DFT results

LDA predicts that B1 CaO (at a pressure of 16 GPa) (remark: without LO-TO splitting) has a highest-frequency Γ mode without LO–TO splitting of 365 cm-1. As measured, CaO (Fm-3m) at ambient pressure has a highest zone-centre phonon of 311 cm⁻¹.

MACE-MPA-0 (machine-learned potential) predicts that Al1 Nb1 Ni1 Ru1 in #99 (remark: without LO-TO splitting) has a highest-frequency Γ mode without LO–TO splitting of 284 cm-1.